[r2SCAN+U] ZnMn3Al8O16 (space group P-4m2), (110) surface: surface energy γ = 1.55 J m-2
[r2SCAN] Ba2MnTiO6 (space group R3m): formation energy from the elements = -3.02 eV/atom
[r2SCAN] AgAuRh2Ti3(100) (space group Cmmm, #65): surface energy γ = 0.93 J m-2
[r2SCAN] BeFeIr2(110) (space group Fm-3m, #225): surface energy γ = 2.72 J m-2
[r2SCAN] As16Fe7Mo (space group P2/m, #10): density = 7.35 g/cm³, E_hull (compound itself excluded from the hull) = 39 meV/atom, E_coh = 3.62 eV/atom, DOS at the Fermi level = 0.11 per eV per atom
[PBEsol] Hf3NRe3 (space group Fd-3m, #227): density = 16.75 g/cm³, E_hull (compound itself excluded from the hull) = 7 meV/atom, DOS at the Fermi level = 0.52 per eV per atom
[r2SCAN+rVV10] GeMoNb2S6 (space group P63/mcm, #193): density = 4.75 g/cm³, E_coh = 5.25 eV/atom
[r2SCAN] BeAl2O4 (space group Pnma), (111) surface: surface energy γ = 1.99 J m-2
[r2SCAN] O10Ru3Sr2 (space group P1, #1): V/N = 15.1 Å³ per atom
[r2SCAN] MgNb2O10Pb2 (space group P21, #4): density = 6.96 g/cm³, E_hull (compound itself excluded from the hull) = 45 meV/atom, E_coh = 5.35 eV/atom
[r2SCAN] Ba5Bi7O18 (space group P1, #1): V/N = 16.9 Å³ per atom
[HSE06] ordered Ba0.75Sr2.25BiBr3 (space group Pmmm, #47): theoretical Eg (direct) = 1.72 eV, theoretical Eg^SOC = 1.36 eV, density = 4.35 g/cm³, E_hull (compound itself excluded from the hull) = 49 meV/atom
[r2SCAN] Li4BaSrCaSi2N6 (space group C2): G-modulus = 61 GPa, modulus of elasticity in tension = 151 GPa
[the study of a defect (r2SCAN, along one configuration coordinate)] O3RaSi (space group C2/c, #15), oxygen-site nitrogen (NO): full width at half height of the defect luminescence band at room temperature = 0.75 eV, Huang–Rhys parameter S of the defect center = 15.0
[r2SCAN] F6SbTl (space group R-3, #148): density = 5.66 g/cm³, E_hull (compound itself excluded from the hull) = -169 meV/atom, E_coh = 3.71 eV/atom
[r2SCAN] SrAl3Ge (space group P4/mmm): bulk modulus B = 52 GPa
[r2SCAN] Mg4As2Se (space group Fd-3m), (110) surface: surface energy γ = 0.71 J m-2
[r2SCAN] S8V5 (space group P63/mmc, #194): V/N = 16.4 Å³ per atom
[r2SCAN] Ca2O7Pt2(110) (space group Fd-3m, #227): surface energy γ = 1.48 J m-2
[r2SCAN] BiHf7O16 (space group P1): bulk modulus B = 193 GPa
[r2SCAN] ZrW3Zn (space group P4mm): density = 14.02 g/cm³, E_hull (compound itself excluded from the hull) = 86 meV/atom, E_coh = 6.28 eV/atom, DOS at the Fermi level = 0.55 per eV per atom
[r2SCAN] paramontroseite O2V: G-modulus = 60 GPa, modulus of elasticity in tension = 148 GPa
[phonons alone in PBEsol, at 300 K] ScMoGe (space group Pnma): electron mean free path at room temperature = 6.5 nm
[r2SCAN+rVV10] Na4Se3TeTi(10-1) (space group P21, #4): ionization potential (IP) = 4.73 eV
[r2SCAN] MnN8U4 (space group P-1, #2): density = 10.41 g/cm³, E_hull (compound itself excluded from the hull) = 152 meV/atom, E_coh = 6.22 eV/atom, DOS at the Fermi level = 0.39 per eV per atom
[LDA] AcGeSn (space group Cmcm, #63): density = 8.24 g/cm³, DOS at the Fermi level = 0.67 per eV per atom
[r2SCAN+rVV10] Al2CS (space group P-3m1, #164): theoretical electronic band gap = 2.88 eV
[r2SCAN] CuSbTe(10-11) (space group P-3m1, #164): workfunction = 4.91 eV
[r2SCAN] NSbSi(010) (space group Pca21, #29): surface energy γ = 0.05 J m-2
[r2SCAN+U] O4WZn (space group Cmcm, #63): V/N = 13.2 Å³ per atom; vs measured: O4WZn (P2/c): volume = 11.07 Å³/atom (293 K, diffraction)
[r2SCAN] B10Hf4KO2Sc2 (space group P-6m2, #187): V/N = 10.7 Å³ per atom
[r2SCAN] La2N3W (space group Immm, #71), neutral nitrogen vacancy (VN), N-rich: E_f = 2.63 eV